DFT results

crystal; symmetry; system; method; remark; result; experimental value
Cu₂PtTi; #123; constrained to the HfPtCu₂ lattice; DFT-HSE06; -; lowest ω_opt(Γ) (< 0 if imaginary) 94.64 cm^-1; -
Sc₂O₃; #148; constrained to the In₂O₃ lattice; r2SCAN-L; -; calculated Eg 3.9 eV; unstrained Sc2O3 (cubic, Ia-3): band gap 6.0 eV
HfS₃; #11; -; RS-DDH; -; calculated Eg 2.1 eV; band gap 2.45 eV (monoclinic P2_1/m, single crystal, UV-VIS absorption)
Sn₂Pb₃SeTe₄; #166; -; DFT-r2SCAN; -; hole effective mass mh* harmonically averaged over directions 0.094 m₀; -
Ga5Al3Sb4As4; Amm2; -; TM; doubtful: it includes the strain energy of another functional's geometry; E_form -0.2 eV atom⁻¹; -
Sr₄SeS₃; #221; -; OFR2; -; "hole effective mass mh* harmonically averaged over directions 0.513 m₀; ΔE_mix vs. Fm3̄m SrS and Fm3̄m SrSe 10.63 meV/atom"; -
CdCa₄Ba; #123; biaxially strained by -3% in the (001) plane; HSEsol; -; D(E) averaged from about 0.2 eV below to about 0.2 eV above EF 0.977 states/eV per atom; -
NbMg₄S₅; #87; -; DFT-r2SCAN; -; volume 17 A^3/atom; -
AlV₅; #65; -; DFT-HSE06; -; E_form -0.2 eV atom⁻¹; -
IrCo7; Fm-3m; -; r2SCAN+SOC; -; calculated Eg 0.0 eV; -
MgCoGa; I4mm; -; DFT-r2SCAN; -; volume 14 A^3/atom; -
PtPdSr₂H₈; #12; -; DFT-r2SCAN; -; average distance from Sr to its 12 nearest neighbors 2.708 Å; -